Calculated properties

[B3LYP] Sr2SnS3F2 [Pnma]: lattice parameter a = 6.063 Å, lattice parameter b = 19.169 Å, c = 6.094 Å; vs observed: a = 5.936, b = 18.842, c = 5.949 Å (diffraction, on the paper's own axes)